First-principles data

compound & space group & system & method & remark & result & expt. \\
\hline
NbZr2Al3N6 & P3m1 & - & MACE-MPA-0 (machine-learned potential) & - & formation energy -1.2 eV per atom & - \\
Sc$_3$In$_2$N$_5$ & R$\bar{3}$m, #166 & - & DFT-r2SCAN & - & volume 12 Å³ per atom & - \\
MnHg & Pm$\bar{3}$m, #221 & on the lattice of MnZn & DFT-PBEsol & - & largest spin moment on one atom 2.598 μB & - \\
Cu3PAs & P-6m2 & - & optB88-vdW & - & volume 18 Å³ per atom & - \\
YCl$_3$ (yttrium trichloride) & P6$_3$/m, #176 & at 3 GPa & MACE-MPA-0 (machine-learned potential) & - & volume 23 Å³ per atom & YCl3 (C2/m) at ambient pressure: volume = 31.05 Å³/atom (diffraction) \\
HfV$_2$WN$_2$ & P4mm, #99 & - & PET-OMat-S (machine-learned potential) & without LO-TO splitting & highest zone-center phonon 625 cm⁻¹ & - \\
HfSn3S8 & P-4m2 & - & DFT-PBE & - & formation energy -0.5 eV per atom & - \\
Ga2AlAs2Sb & P3m1 & +0.5% uniaxial strain along [11-20] & DFT (LDA) & - & volume 24 Å³ per atom & - \\